{"formula": "ZrSi", "sg": "P21/m", "xc": "PET-MAD-S 1.6 (machine-learned potential)", "volume [Å³ per atom]": 18, "experiment": "ZrSi (Cmcm): volume 17.49 Å³/atom (diffraction)"}
{"formula": "Pt₂Zr₂S₂Te₅Se", "sg": "Cm", "xc": "PBEsol", "calculated band gap [eV]": 0.0}